DFT results

formula	space group	system	observed	theory	remark	result
Sc2ZrO	P63/mmc, no. 194	-	-	DFT (r2SCAN)	-	V/N 17.5 A^3/atom
Mn3Co	Pmmn, no. 59	-	-	PET-OMat-S (machine-learned potential)	-	E_f -0.07 eV/atom
In2Ag3Au3Sb2	P21/m	2 + 2 superlattice	-	DFT-PBEsol	doubtful: it relaxed to a cell whose proportions differ from the given one's by over 8%	calculated VBM–CBM gap 0.00 eV
WRh2Ni	Amm2, no. 38	-	-	r2SCAN-L	doubtful: the average over energy may be far from the value at the Fermi level itself, and can even change the other way	DOS within ~0.4 eV of E_F 0.733 states/eV per atom
A15 Ta3Au	Pm-3n, no. 223	-	volume = 17.78 Å³/atom (diffraction)	DFT (r2SCAN)	-	V/N 17.7 A^3/atom
HfZr6In	P-6m2, no. 187	-	-	PET-OMat-S (machine-learned potential)	-	E_f -0.09 eV/atom
Te2As2S	-	atomically thin sheet, bilayer, parallel stacking, Te over S	-	sX-LDA	-	ionization potential (IP) 5.25 eV
BSe	-	sheet, two layers, turned 180°, Se over a hollow	-	r2SCAN+D3(BJ)	-	adhesion energy between the two layers 0.276 J/m²
SrInSnH	P3m1, no. 156	-	-	DFT-PBEsol	-	m_h* (harmonic average over directions) 0.090 m₀
TiNbIr2SiGe	P-6m2, no. 187	superlattice with 2/2 periodicity	-	hybrid DFT (HSE06)	-	calculated VBM–CBM gap 0.00 eV
Fr2ZnCdAs2	P-6m2, no. 187	superlattice with 1/1 periodicity	-	hybrid DFT (HSE06)	-	V/N 34.6 A^3/atom
Cr4AsP	P4/mmm, no. 123	superlattice with 1/1 periodicity	-	PBEsol+SOC	not the ground state	calculated VBM–CBM gap 0.00 eV
HfIn3	I4/mmm, no. 139	-	-	DFT-PBEsol	-	E_f -0.16 eV/atom
ScCoBC	Pmm2, no. 25	superlattice with 2/2 periodicity	-	rVV10	doubtful: it includes the strain energy of another functional's geometry	E_f -0.30 eV/atom
YLuAg2Te4	P-3m1, no. 164	superlattice with 2/2 periodicity	-	PET-OMat-S (machine-learned potential)	-	E_f -0.88 eV/atom
magnesium titanium trioxide	Cmcm, no. 63	-	-	DFT-PBEsol	-	m_h* (harmonic average over directions) 0.758 m₀
BaAg2As2	I4/mmm, no. 139	-	-	TM	-	calculated VBM–CBM gap 0.00 eV
UAsSe	P4/nmm, no. 129	-	saturation moment per atom = 0.43 μB (4.2 K, spontaneous moment from easy-axis magnetisation)	hybrid DFT (HSE06)	-	net spin moment 0.89 Bohr magnetons per atom
CdHgSeS	R-3m, no. 166	superlattice with 4/4 periodicity	-	DFT-PBEsol	doubtful: the k-mesh, or the interpolation on it, may be too coarse	DOS within ~0.4 eV of E_F 0.344 states/eV per atom
CaNiPdGeSi	P4/nmm	1 + 1 superlattice	-	DFT (r2SCAN)	-	density 6.124 g/cm3; mean nearest-neighbour distance 2.508 Å; lattice parameter a 4.131 Å; c-axis lattice parameter 9.724 Å; mean bond length at the Ni site for 4-fold coordination 2.375 Å; mean bond length at the Pd site for 4-fold coordination 2.468 Å
ruthenium dinitride	Pnnm, no. 58	-	-	DFT-PBEsol	-	Debye characteristic temperature from elastic data 769.1 K
SnPbO2	P4mm, no. 99	superlattice with 1/1 periodicity	-	rev-vdW-DF2	-	V/N 19.0 A^3/atom
NiAs-type AuSn	-	-	formation enthalpy = -30.51 kJ/mol (273 K, liquid-metal solution calorimetry)	DFT (r2SCAN)	-	E_f -0.13 eV/atom
SnHgSe2	-	sheet, two layers, parallel, Se over Sn	-	DFT (LDA)	doubtful	work function 4.44 eV